Simulation summary

compound; space group; system; theory; remark; result; experiment
Sb2SeTe2; -; sheet; PBE; -; lowest optical-branch frequency at the BZ center (negative for an imaginary mode) 46.11 1/cm; -
alpha-cristobalite silica; -; shear strain of +2.25% between the [001] and [100] directions; LDA; -; "energy difference ΔE with respect to the unstrained lattice 1.532 meV/atom; stress in shear 1.546 GPa"; -
Pt₃Se₄Te₂; P3̄m1, No. 164; -; LDA; doubtful: it includes the strain energy of another functional's geometry; formation enthalpy -0.37 eV per atom; -
Au₂PbP₂; Cmcm, No. 63; (001) biaxial strain, ε = -1.5%; PBEsol; -; "distance from lead to the furthest atom in its first coordination sphere 3.252 Å; perpendicular strain ε⊥ along the (001) normal 0.929 %"; -
GaTaO4; P3121; -; LDA; -; formation enthalpy -2.59 eV per atom; -
lithium thiogallate (LiGaS₂); R3m, No. 160; -; PBEsol+D3; without LO-TO splitting; ω_max(Γ) 476 1/cm; -
LaGa₂; P6/mmm, No. 191; -; PBEsol; -; "DOS within ~0.2 eV of EF 0.560 states/eV per atom; Fermi velocity averaged over the Fermi surface 4.628 10⁵ m/s"; -
LaAuAl₃; I4mm, No. 107; -; LDA; -; DOS within ~0.2 eV of EF 0.268 states/eV per atom; -
Zn₈S₅Se₃; P3m1, No. 156; (0001) biaxial strain, ε = +1%; optB88-vdW; -; calculated band gap 1.37 eV; -
ceria (cerium dioxide); Fm3̄m, No. 225; -; SCAN; -; calculated minimum direct band gap 2.306 eV; smallest direct gap 3.37 eV (fluorite, powder, diffuse reflectance)
W₂CoAl₅; P4/mmm, No. 123; uniaxial strain ε = +0.5% along [100]; PBEsol; -; "DOS within ~0.2 eV of EF 0.429 states/eV per atom; degree of spin polarisation around EF -54.65 %; largest on-site spin moment 1.258 μB; energy difference ΔE with respect to the unstrained lattice 0.161 meV/atom; stress along the uniaxial loading direction (positive for tension) 0.724 GPa"; -
IrCo₂NiAl₄; Pmmm, No. 47; (001) biaxial strain, ε = -1.5%; PBE; -; "DOS within ~0.2 eV of EF 0.426 states/eV per atom; degree of spin polarisation around EF 17.06 %; largest on-site spin moment 0.379 μB"; -
Ba₂Pd₄PGe₃; P4mm, No. 99; -; PBE; -; formation enthalpy -0.64 eV per atom; -
Y2GeSiO7; Cm; -; r2SCAN+rVV10; -; conduction-band effective mass 0.48 mₑ; -
Ca₂PI; R3̄m, No. 166; uniaxial strain ε = +2.4% along [112̄0]; HSE06@PBE; -; calculated minimum direct band gap 2.895 eV; -
TiSiN2O; Cc; -; r2SCAN; -; "a 9.546 Å; b lattice parameter 5.801 Å; lattice constant c 5.085 Å; ρ 2.830 g/cc; average nearest-neighbor distance 1.707 Å; interaxial angle β in the conventional cell 90.26 °"; -
brannerite-type zinc metavanadate; C2/m, No. 12; under uniaxial strain of -3.6% in the [010] direction, other dimensions fixed; r2SCAN; doubtful; conduction-band effective mass 1.52 mₑ; -
Ba2CuSe3; P-6; -; PET-OMat-S (machine-learned potential); -; "elastic constant C11 40.61 GPa; elastic constant C12 49.08 GPa; elastic constant C13 8.69 GPa; elastic constant C33 62.25 GPa; elastic constant C44 -0.03 GPa"; -
GeSi₃O₈; C2, No. 5; (001) biaxial strain, ε = -1%; PBEsol; -; "distance from oxygen to the furthest atom in its first coordination sphere 1.761 Å; perpendicular strain ε⊥ along the (001) normal -0.029 %"; -
Si₃C; P4̄m2, No. 115; -; r2SCAN+rVV10; -; volume per atom 14.6 Å³ per atom; -
MgGaAlSe₄; I4̄, No. 82; under 2 GPa pressure; r2SCAN; without LO-TO splitting; ω_max(Γ) 380 1/cm; -
cubic cesium germanium triiodide; Pm3̄m, No. 221; -; AM05; -; volume per atom 41.4 Å³ per atom; CsGeI3 (R3m): volume 42.79 Å³/atom (293 K, diffraction)
PbTi₂GeO₆; P4mm, No. 99; -; rev-vdW-DF2; -; "a 3.807 Å; lattice constant c 8.984 Å; ρ 6.014 g/cc; average nearest-neighbor distance 1.956 Å"; -
Bi2RuScO6; R3; -; PBEsol; -; formation enthalpy -1.71 eV per atom; -
Ba₃ZrTi₂O₉; Cmm2, No. 35; (100) biaxial strain, ε = -0.8%; r2SCAN; -; "a 5.745 Å; b lattice parameter 17.02 Å; lattice constant c 4.138 Å; ρ 6.096 g/cc; average nearest-neighbor distance 2.112 Å; shortest Zr–neighbor distance in the first coordination shell 2.056 Å"; -
molybdenum sulfide selenide (MoSeS); P3̄m1, No. 164; uniaxial strain ε = -0.5% along [112̄0]; PET-MAD-S 1.6+D3(BJ) (machine-learned potential); -; volume per atom 19.0 Å³ per atom; -
ilmenite-type zinc metatitanate; R3̄, No. 148; -; MACE-MPA-0 (machine-learned potential); -; formation enthalpy -2.53 eV per atom; formation enthalpy -309.1 kcal/mol (298 K)
NaBiF₂Br₂; P4mm, No. 99; -; PBEsol; -; volume per atom 19.3 Å³ per atom; -
TiWO₅; I4mm, No. 107; -; PBE; -; volume per atom 17.8 Å³ per atom; -
Ge2SSe; -; sheet, -2% biaxial strain in its plane; PBE; doubtful; IP 4.02 eV; -
LAO (LaAlO₃); I4/mcm, No. 140; shear strain of +1.5% between the [110] and [001] directions; PBEsol; -; calculated band gap 3.66 eV; unstrained LaAlO3 (perovskite): band gap 5.6 eV (d-state bandgap)
SrCaSn2O6; P4/mmm; -; PBEsol; -; volume per atom 13.1 Å³ per atom; -